Ge11Si [P3m1]; GFN1-xTB (tight binding) (remark: without LO-TO splitting); ω_max(Γ) 315 cm-1
4H-GeC, ε_biax = +1% in the (0001) plane; DFT (PBEsol) (remark: without LO-TO splitting); ω_max(Γ) 763 cm-1
ordered Mg0.5Zn0.5O [Pmn21], [010] axis strained uniaxially by -3%; DFT (PBE) (remark: without LO-TO splitting); ω_max(Γ) 536 cm-1
TiHf2VSi4 [Pmmm]; MACE-MPA-0 (machine-learned potential) (remark: without LO-TO splitting); ω_max(Γ) 362 cm-1
C, 2D form, +1% in-plane uniaxial strain perpendicular to the shortest lattice vector; DFT (PBE) (remark: doubtful: the k-mesh, or the interpolation on it, may be too coarse; without LO-TO splitting); ω_max(Γ) 1560 cm-1
cubic perovskite PbSnO3 [Pm-3m]; DFT (PBEsol) (remark: without LO-TO splitting); ω_max(Γ) 676 cm-1
Sc3InN4 [P4/mmm]; DFT (PBE) (remark: without LO-TO splitting); ω_max(Γ) 599 cm-1
B1 InN; SevenNet-0 (machine-learned potential) (remark: without LO-TO splitting); ω_max(Γ) 267 cm-1 [measured: InN (F-43m): highest zone-centre phonon 457 cm⁻¹ (film, Raman scattering)]
Pb2InNbO6 [Amm2]; MACE-MPA-0 (machine-learned potential) (remark: without LO-TO splitting); ω_max(Γ) 698 cm-1
Mg4Sn3SiP8 [P3m1]; DFT (PBE) (remark: without LO-TO splitting); ω_max(Γ) 499 cm-1
AlBNP [P3m1]; PW91 (remark: without LO-TO splitting); ω_max(Γ) 826 cm-1
wurtzite LiCl; PBE+D3 (remark: without LO-TO splitting); ω_max(Γ) 388 cm-1 [measured: LiCl (Fm-3m): highest zone-centre phonon 201 cm⁻¹ (film, far-infrared transmission)]
YRh3C [Pm-3m]; DFT (PBE) (remark: without LO-TO splitting); ω_max(Γ) 327 cm-1
BN [Fmm2], pressurized to 3 GPa; DFT-LDA (remark: without LO-TO splitting); ω_max(Γ) 1409 cm-1 [measured: BN (hexagonal, AA' stacking, P63/mmc) at ambient pressure: highest zone-centre phonon 1366 cm⁻¹ (Raman spectroscopy)]
In3BN4 [P3m1]; SevenNet-0 (machine-learned potential) (remark: without LO-TO splitting); ω_max(Γ) 1126 cm-1
ordered PbHf0.5Ti0.5O3 [P4/mmm]; MACE-MPA-0 (machine-learned potential) (remark: without LO-TO splitting); ω_max(Γ) 718 cm-1
GaAlAs2 [P-3m1]; optB88-vdW (remark: without LO-TO splitting); ω_max(Γ) 221 cm-1
CdCO3 [R-3c], using the MgCO3 cell parameters; MACE-MPA-0 (machine-learned potential) (remark: without LO-TO splitting); ω_max(Γ) 1544 cm-1
WO3 [Pm-3m]; CHGNet 0.3.0 (machine-learned potential) (remark: without LO-TO splitting); ω_max(Γ) 506 cm-1
ZrPtSi [F-43m]; DFT (PBEsol) (remark: without LO-TO splitting); ω_max(Γ) 266 cm-1
B2 AlPt [Pm-3m]; EAM (force field) (remark: without LO-TO splitting); ω_max(Γ) 199 cm-1
Ti2NbPt [Fm-3m]; DFT (PBEsol) (remark: without LO-TO splitting); ω_max(Γ) 252 cm-1
ordered Cd0.5Hg0.5S0.5Se0.5 [P3m1]; DFT-LDA (remark: without LO-TO splitting); ω_max(Γ) 261 cm-1
rock-salt TiN [Fm-3m], at 9 GPa; DFT (PBEsol) (remark: without LO-TO splitting); ω_max(Γ) 569 cm-1
Sr3CaSe4 [Cmmm], -0.8% biaxial strain in the (001) plane; PET-OMAD-S+D3(BJ) (machine-learned potential) (remark: without LO-TO splitting); ω_max(Γ) 207 cm-1
ordered HfS1.25Te0.25Se0.5 [Cm]; PET-MAD-S 1.6 (machine-learned potential) (remark: without LO-TO splitting); ω_max(Γ) 316 cm-1
Tl3ClBr2 [P-6m2]; MACE-MPA-0 (machine-learned potential) (remark: without LO-TO splitting); ω_max(Γ) 165 cm-1
AlSc3O6 [Cm]; DFT (PBEsol) (remark: without LO-TO splitting); ω_max(Γ) 720 cm-1
AgInCl4 [C2/m], (100) plane strained biaxially by +1.5%, remaining dimensions unchanged; PET-OMAD-S+D3(BJ) (machine-learned potential) (remark: without LO-TO splitting); ω_max(Γ) 290 cm-1
Mg2Pb [Fm-3m], +1.5% uniaxial strain along [001]; PW91 (remark: without LO-TO splitting); ω_max(Γ) 199 cm-1
WSe2, 2D form; PET-MAD-S 1.6 (machine-learned potential) (remark: without LO-TO splitting); ω_max(Γ) 287 cm-1
Zr2Ag [I4/mmm], pressurized to 1.5 GPa; rev-vdW-DF2 (remark: without LO-TO splitting); ω_max(Γ) 199 cm-1